Computed values

- Cr3Si-type PtTi₃, +1.5% uniaxial strain along [111]: r2SCAN electronic DOS in a window of about ±0.2 eV centered on the Fermi energy 1.164 states/eV per atom
- monoclinic double perovskite CoPb₂TeO₆ [#14]: PBE+U E_f -1.5 eV/atom
- rhombohedral MoK₂Cl₃Br₃ [#160], -2.25% uniaxial strain along [0001]: PBE a-axis length 7.376 Å, cell length c 17.35 Å, density 3.170 g/cm3, mean nearest-neighbour (NN) spacing 2.706 Å, d_min(K–first shell) 3.555 Å, largest K–ligand distance in the first coordination shell 3.692 Å
- beta-Ge₃N₄ [#176], +0.5% biaxial strain in the (0001) plane: PBE0@PBE theoretical bandgap energy 4.1 eV
- monoclinic AlBN₂ [#12]: rev-vdW-DF2 E_f -0.9 eV/atom
- trigonal AuBNBr [#156]: rev-vdW-DF2 (remark: doubtful) electronic DOS in a window of about ±0.2 eV centered on the Fermi energy 0.199 states/eV per atom
- monoclinic ZrHfS₄ [#11]: PBEsol (remark: without LO-TO splitting) top zone-centre optical mode 350 1/cm
- rock-salt LaAs, -3.6% biaxial strain in the (001) plane: PBE+D3(BJ) volume 27 Å^3/atom; vs experiment: unstrained LaAs (Fm-3m): volume = 28.72 Å³/atom (diffraction)
- rhombohedral Sb₂Se₃: SevenNet-l3i5+D3(BJ) (machine-learned potential) bulk modulus K 48 GPa; vs experiment: Sb2Se3 (Pnma): bulk modulus = 30 GPa (powder, pressure-volume equation of state)
- orthorhombic ZnSiN2 [Pna21]: PBE+D3(BJ) theoretical bandgap energy 3.7 eV
- tetragonal SnHfPb₂O₆ [#83]: SevenNet-0 (machine-learned potential) bulk modulus K 157 GPa
- monoclinic TiZr₂Pb₃O₉ [#6]: PBEsol a-axis length 4.212 Å, cell parameter along the b axis 4.055 Å, cell length c 12.18 Å, density 7.954 g/cm3, mean nearest-neighbour (NN) spacing 2.049 Å, β (conventional cell) 91.11 degrees